Q: What does r2SCAN meta-GGA give for Pd$_2$AcAs$_2$ (I4/mmm)?
A: The net moment is 0.00 μB/atom.

Q: What does r2SCAN meta-GGA give for ScYbLa$_2$O$_6$ (P2$_1$/c)?
A: The net moment is 0.10 μB/atom.

Task: estimate the HSE06 hybrid DFT result for Sr$_2$NO$_6$H$_3$ (P$\bar{6}$2m).
Answer: net moment 0.00 μB/atom

Task: estimate the DFT (PBE) result for Pt$_9$Gd (R$\bar{3}$m).
Answer: net moment 0.00 μB/atom

Q: What does r2SCAN meta-GGA give for MnCoGa2 (P42/mnm)?
A: The net moment is 1.18 μB/atom.
Experiment gives MnCoGa2 (Fm-3m) a saturation moment per atom of 0.335 μB (5 K, magnetometry).

Task: estimate the r2SCAN+U result for Y$_3$Fe$_2$O$_{12}$B$_3$ (R3).
Answer: net moment 0.00 μB/atom

Q: What does r2SCAN+rVV10 give for BeP$_2$O$_6$ (P6/mcc)?
A: The net moment is 0.00 μB/atom.

Q: What does DFT (PBE) give for Fe2CoSn3 (Cmmm)?
A: The net moment is 0.00 μB/atom.

Q: What does r2SCAN meta-GGA give for Au$_6$EuSi$_3$ (Cmmm)?
A: The net moment is 0.00 μB/atom.

Task: estimate the r2SCAN meta-GGA result for Li2TiGe2O7 (C2/c).
Answer: net moment 0.00 μB/atom

Task: estimate the r2SCAN+rVV10 result for TaHgS$_2$ (P$\bar{6}$m2).
Answer: net moment 0.00 μB/atom

Task: estimate the r2SCAN+rVV10 result for Be$_3$As$_2$ (I4$_1$/acd).
Answer: net moment 0.00 μB/atom